GFN1-xTB (tight binding) gives Ti3VN4 (Cmmm) (ε_biax = -1.5% in the (001) plane) a cell volume per atom of 8 Å3/atom. r2SCAN+D3(BJ) gives C8H28F6N2O4V2 (P-1) (at 0.5 gigapascals) a cell volume per atom of 8 Å3/atom. DFT (PBEsol) predicts that NpSb (P4/mmm) has a cell volume per atom of 24 Å3/atom. As measured, NpSb (Fm-3m) has a volume of 30.58 Å³/atom (diffraction). DFT (PBEsol) predicts that P3-NaVS2 (remark: not the ground state) has a cell volume per atom of 18 Å3/atom. In experiments on it, the volume is 16.98 Å³/atom (diffraction). DFT (PBEsol) predicts that Zr3TiSb4 (P-3m1) has a cell volume per atom of 23 Å3/atom. r2SCAN meta-GGA predicts that HfVO4 (P-42_1m) has a cell volume per atom of 11 Å3/atom. GFN1-xTB (tight binding) gives InGa4As5 (Cm) a cell volume per atom of 24 Å3/atom. DFT (PBEsol) predicts that LaScAl2O6 (P-3m1) has a cell volume per atom of 12 Å3/atom. DFT (PBEsol) predicts that Zn4Cd6SeSTe8 (P1) (ε_biax = +0.5% in the (001) plane) has a cell volume per atom of 30 Å3/atom. DFT (PBEsol) gives Sc3AlO (Pm-3m) (ε_biax = +1.5% in the (111) plane) a cell volume per atom of 17 Å3/atom. PET-MAD-S 1.6 (machine-learned potential) predicts that B5P2AsSb2 (R3m) has a cell volume per atom of 15 Å3/atom. r2SCAN meta-GGA predicts that Ag4InSn2Sb (Pmm2) has a cell volume per atom of 22 Å3/atom. DFT (PBEsol) gives Cd3Zn5S4Se4 (P3m1) a cell volume per atom of 23 Å3/atom. DFT-LDA predicts that Fe5GaPb2 (I4/mmm) has a cell volume per atom of 14 Å3/atom. r2SCAN+SOC predicts that BaLa2Ir (R-3m) (ε_biax = -0.5% in the (0001) plane) has a cell volume per atom of 41 Å3/atom. DFT-LDA gives NbRu2Al3 (P4/mmm) a cell volume per atom of 14 Å3/atom. DFT (PBEsol) predicts that Mn6NiAl (Pm-3) has a cell volume per atom of 11 Å3/atom. vdW-DF-C09 gives Cd5S4Se (I4/m) (under uniaxial strain of -1% in the [001] direction) a cell volume per atom of 20 Å3/atom. PBEsol+D3(BJ) predicts that Na2SrSe2 (P-3m1) has a cell volume per atom of 26 Å3/atom. HSE06+D3 gives N (P6_3/mmc) (ε_biax = -1% in the (0001) plane) (remark: doubtful: two programs disagree under rev-vdW-DF2) a cell volume per atom of 21 Å3/atom. GFN1-xTB (tight binding) gives AuRh7 (Fm-3m) (under uniaxial strain of +2.4% in the [110] direction) a cell volume per atom of 15 Å3/atom. r2SCAN+D3(BJ) gives SnPt2SSe5 (P3m1) (+3% biaxial strain in the (0001) plane) a cell volume per atom of 22 Å3/atom. DFT (PBEsol) gives Hf8Pt (I4/mmm) a cell volume per atom of 20 Å3/atom. DFT (PBEsol) gives CoPtCu3Al3 (P4mm) a cell volume per atom of 12 Å3/atom.